Ag2FeSnS4 (I-42m): theory against experiment

Density
- experiment: 4.77 g/cm³ (hocartite, calculated for ideal formula, X-ray cell)
- calculated, PBEsol: 4.904 g/cm³
- calculated, r2SCAN: 4.71 g/cm³
- calculated, PBE: 4.65 g/cm³
- calculated, HSE06: 4.6 g/cm³

Lattice constant a
- experiment: 5.74 Å (diffraction)
- calculated, PBEsol: 5.506 Å

Formation energy
- experiment: -322.1 kJ/mol, or -0.4173 eV/atom (formation enthalpy, 298 K, solid-state EMF)
- experiment: -345.3 kJ/mol, or -0.4473 eV/atom (formation enthalpy, powder, 298 K, solid-state EMF at 450-514 K)
- experiment: -330.2 kJ/mol, or -0.4278 eV/atom (formation enthalpy, 298 K, solid-state EMF)
- calculated, PBE: -0.261 eV/atom
- calculated, HSE06: -0.47 eV/atom
- calculated, r2SCAN: -0.382 eV/atom

Volume
- experiment: 22.57 Å³/atom (diffraction)
- calculated, PBE: 23.16 Å³/atom
- calculated, r2SCAN: 22.86 Å³/atom
- calculated, SevenNet-0 (machine-learned potential): 23.12 Å³/atom
- calculated, HSE06: 23.37 Å³/atom
- calculated, PBEsol: 21.95 Å³/atom

Lattice constant c
- experiment: 10.96 Å (hocartite, stannite type)
- calculated, PBEsol: 11.58 Å